| Formula | Symmetry | Case | Theory | Mean atomic volume [Å3/atom] | experiment |
|---|---|---|---|---|---|
| ZrTaSiSn | P3m1 | - | PET-MAD-S 1.6 (machine-learned potential) | 20.5 | - |
| Mn8VW3 | P3m1 | (0001) in-plane biaxial strain of +2.4% | DFT (PBEsol) | 12.2 | - |
| C10H6O6 | C2/c | at 3 GPa | PET-OMAD-S+D3(BJ) (machine-learned potential) | 8.4 | C10H6O6 (C2/c) at ambient pressure: volume 10.47 Å³/atom (296 K, diffraction) |
| La2STeH2 | P-3m1 | +2% uniaxial strain along [1-100] | PET-MAD-S 1.6+D3(BJ) (machine-learned potential) | 20.4 | - |
| MnCo2Mg3 | P4/mmm | - | HSE06 hybrid DFT | 16.9 | - |
| SrBiFeNbO6 | R3 | -2.25% biaxial strain in the (0001) plane | DFT (PBEsol) | 12.5 | - |
| Zr2ScFe2Cu | I4mm | +1.2% biaxial strain in the (110) plane | DFT (PBEsol) | 15.9 | - |
| WNbSe5 | P2_1/m | (100) in-plane biaxial strain of +2.4% | rev-vdW-DF2 | 22.2 | - |
| In2Si2O7 | Fd-3m | (001) in-plane biaxial strain of -1% | HSE06 hybrid DFT | 9.4 | unstrained In2Si2O7 (C2/m): volume 11.89 Å³/atom (300 K, diffraction) |
| Ag3LaAs2 | P-3m1 | - | DFT (PBEsol) | 20.1 | - |
| CsTcF6 | R-3m | +3% biaxial strain in the (0001) plane | PET-OMat-S (machine-learned potential) | 20.8 | - |
| HgZr4 | C2/m | - | PET-OMat-S (machine-learned potential) | 22.8 | - |
| pyrite PdSe2 | - | [010] axis strained uniaxially by -1% | DFT (PBEsol) | 19.4 | unstrained PdSe2 (Pbca): volume 21.20 Å³/atom (diffraction) |
| Zn7Ni | Fm-3m | (111) in-plane biaxial strain of -2.4% | r2SCAN meta-GGA | 12.9 | - |
| TiZnO3 | Pnma | - | PET-OMat-S (machine-learned potential) | 10.3 | - |
| GaIn5P6 | C2/m | - | DFT (PBEsol) | 19.9 | - |
| MgAu5Ag2 | I4/mmm | -1.5% biaxial strain in the (100) plane | r2SCAN meta-GGA | 17.2 | - |
| CdI2-type SiS2 | P-3m1 | - | PET-OMat-S+D3(BJ) (machine-learned potential) | 18.0 | SiS2 (I-42d): volume 21.34 Å³/atom (diffraction) |
| NbBiO4 | Cmc2_1 | - | HSE06 hybrid DFT | 13.9 | NbBiO4 (P-1): volume 13.55 Å³/atom (diffraction) |
| Ni2PdPtMn2 | P4/mmm | - | r2SCAN meta-GGA | 13.4 | - |
| RbKC2O2 | Cmcm | +3% uniaxial strain along [010] | DFT (PBEsol) | 17.6 | - |
| ordered Co2FeSi0.75Ge0.25 | Pm-3m | - | r2SCAN meta-GGA | 11.1 | - |
| Cu4ZnCdGe2S2Se6 | Cm | - | DFT (PBEsol) | 21.3 | - |
| ordered In0.25Sc0.125Al0.625N | Cm | - | DFT-LDA | 11.8 | - |